Computed values

DFT-PBEsol predicts that MgBe4TeSe4 (P21) (compare: mixture) has an E$_{g}$ (PBEsol) of 2.97 eV.
When CsGeI3 (R3m) is measured, the band gap is 1.51 eV (20 K, band-edge photoluminescence peak). DFT-PBEsol gives rhombohedral perovskite cesium triiodogermanate (compare: elements) an E$_{g}$ (PBEsol) of 0.52 eV.